DFT results

HSE06@PBE run on hexagonal diamond Si [No. 194] finished: calculated band gap = 0.97 eV [lab value: band gap = 1.2 eV (4-layer polytype, optical transmission)]
HSE06@PBE run on orthorhombic WO3 [No. 61] finished: calculated band gap = 3.02 eV [lab value: WO3 (P21/c): band gap = 2.6 eV (bulk)]
r2SCAN+SOC run on monoclinic ordered Hf0.125Ti0.875Si [No. 6], -2.4% uniaxial deformation along [100] finished: calculated band gap = 0.00 eV
DFT-PBEsol run on GaTe, freestanding sheet, at the lattice parameters of GaSe finished: calculated band gap = 0.70 eV
DFT-HSE06 run on La3AlO6 [Amm2] finished: calculated band gap = 4.50 eV
PW91 run on SrAl2Si2 [P-3m1], +2% uniaxial strain along [0001], other dimensions held finished: calculated band gap = 0.00 eV
DFT-PBEsol run on matlockite (PbFCl) [P4/nmm], -1% biaxial strain in the (100) plane finished: calculated band gap = 3.37 eV [lab value: unstrained PbFCl (P4/nmm): band gap = 5.2 eV (single crystal, reflection spectroscopy)]
DFT-PBE run on Cd2AlNbS6 [R3] finished: calculated band gap = 1.06 eV
DFT-PBEsol run on monoclinic W3Ge2Si4 [No. 12], +3% [001]/[010] shear strain finished: calculated band gap = 0.00 eV
DFT-PBEsol run on hexagonal Ni4CuAl5 [No. 187] finished: calculated band gap = 0.00 eV
DFT-PBEsol run on rutile HfO2 finished: calculated band gap = 3.97 eV [lab value: HfO2 (amorphous): band gap = 5.7 eV (electron energy loss spectroscopy)]
revPBE run on B2 CuPd [Pm-3m], -2% biaxial strain in the (001) plane finished: calculated band gap = 0.00 eV [lab value: unstrained CuPd (Pm-3m): band gap = 0 eV (metallic, no gap)]
GW (G0W0 from LDA) run on WMoSSe3 [P3m1], +2% uniaxial strain along [11-20], other dimensions held (remark: doubtful) finished: calculated band gap = 1.04 eV
HSE06+D3(BJ) run on 2H-CuGaO2 [No. 194], -1.5% biaxial strain parallel to (0001), zero out-of-plane strain finished: calculated band gap = 2.35 eV [lab value: unstrained CuGaO2 (delafossite): optical gap = 3.6 eV (direct absorption edge)]
DFT-PBEsol run on PdNiGe2 [Pmc21], -4.5% biaxial strain in the (001) plane finished: calculated band gap = 0.00 eV
DFT-PBEsol run on trigonal InBNSb [No. 156], at the lattice parameters of InBNAs finished: calculated band gap = 0.00 eV